optB88-vdW run on BaIrO3 (space group Pm-3m) finished: atomic volume = 13.3 Å³/atom [experiment: volume 13.79 Å³/atom (diffraction)]
PBE run on SbF3 (space group Ama2) finished: atomic volume = 18.4 Å³/atom [experiment: volume 16.76 Å³/atom (diffraction)]
SCAN run on NaInSe2 (space group R-3m, rhombohedral) finished: atomic volume = 23.8 Å³/atom [experiment: volume 23.79 Å³/atom (diffraction)]
PBE+D3 run on Cr3Si-type V3Ge finished: atomic volume = 12.9 Å³/atom [experiment: volume 13.61 Å³/atom (diffraction)]
PBE run on zirconium tin carbide MAX phase finished: atomic volume = 18.2 Å³/atom
PBE0 run on portlandite calcium hydroxide finished: atomic volume = 11.2 Å³/atom [experiment: volume 11.04 Å³/atom (diffraction)]
r2SCAN0 run on C15 LaRu2 (space group Fd-3m, cubic) finished: atomic volume = 19.3 Å³/atom [experiment: volume 19.49 Å³/atom (diffraction)]
PBE run on Cs2Cd3Te4 (space group Ibam, orthorhombic) finished: atomic volume = 40.7 Å³/atom [experiment: volume 37.08 Å³/atom (diffraction)]
revPBE run on eta-carbide-type Ti4Ni2O finished: atomic volume = 13.2 Å³/atom [experiment: volume 12.98 Å³/atom (diffraction)]
vdW-DF3-opt2 run on chromium(III) oxychloride (CrOCl) (space group Pmmn, orthorhombic) finished: atomic volume = 15.6 Å³/atom
vdW-DF-cx run on orthorhombic lanthanum ferrite (space group Pnma, orthorhombic) finished: atomic volume = 11.2 Å³/atom [experiment: volume 12.10 Å³/atom (50 K, diffraction)]
revPBE+D3 run on scheelite-type hafnium germanate finished: atomic volume = 10.5 Å³/atom [experiment: volume 10.34 Å³/atom (diffraction)]
AM05 run on Ba3Bi2TeO9 (space group P-3c1, trigonal) finished: atomic volume = 16.4 Å³/atom [experiment: volume 16.41 Å³/atom (diffraction)]
MS2 run on cadmium tin phosphide chalcopyrite finished: atomic volume = 25.7 Å³/atom
r2SCAN run on indium(III) bromide (InBr3) (space group C2/m, monoclinic) finished: atomic volume = 33.1 Å³/atom [experiment: volume 30.33 Å³/atom (diffraction)]
rev-vdW-DF2 run on NaYbS2 (space group R-3m, rhombohedral) finished: atomic volume = 21.9 Å³/atom [experiment: volume 21.68 Å³/atom (293 K, diffraction)]
optB86b-vdW run on roquesite (copper indium sulfide) finished: atomic volume = 21.4 Å³/atom [experiment: volume 21.20 Å³/atom (diffraction)]
LDA run on rhombohedral antimony (space group R-3m, rhombohedral) finished: atomic volume = 29.1 Å³/atom [experiment: volume 30.20 Å³/atom (diffraction)]
PBE run on B1 thorium monocarbide finished: atomic volume = 19.1 Å³/atom
r2SCAN run on cubic lanthanum dihydride finished: atomic volume = 15.2 Å³/atom [experiment: volume 15.09 Å³/atom (diffraction)]
PBE0 run on szomolnokite (FeSO4·H2O) (space group C2/c) finished: atomic volume = 10.4 Å³/atom [experiment: volume 10.10 Å³/atom (113 K, diffraction)]
HSEsol run on lithium nickel phosphate (LiNiPO4) (space group Pnma, orthorhombic) finished: atomic volume = 9.5 Å³/atom [experiment: volume 9.81 Å³/atom (diffraction)]
PET-OMat (a learned potential that was trained on PBE), at its own relaxed structure and not DFT's run on C15 LaRh2 (space group Fd-3m) finished: atomic volume = 19.0 Å³/atom [experiment: volume 18.63 Å³/atom (diffraction)]
HSE06+D3 run on TlTaS3 (space group Pnma, orthorhombic) finished: atomic volume = 22.0 Å³/atom [experiment: volume 22.97 Å³/atom (diffraction)]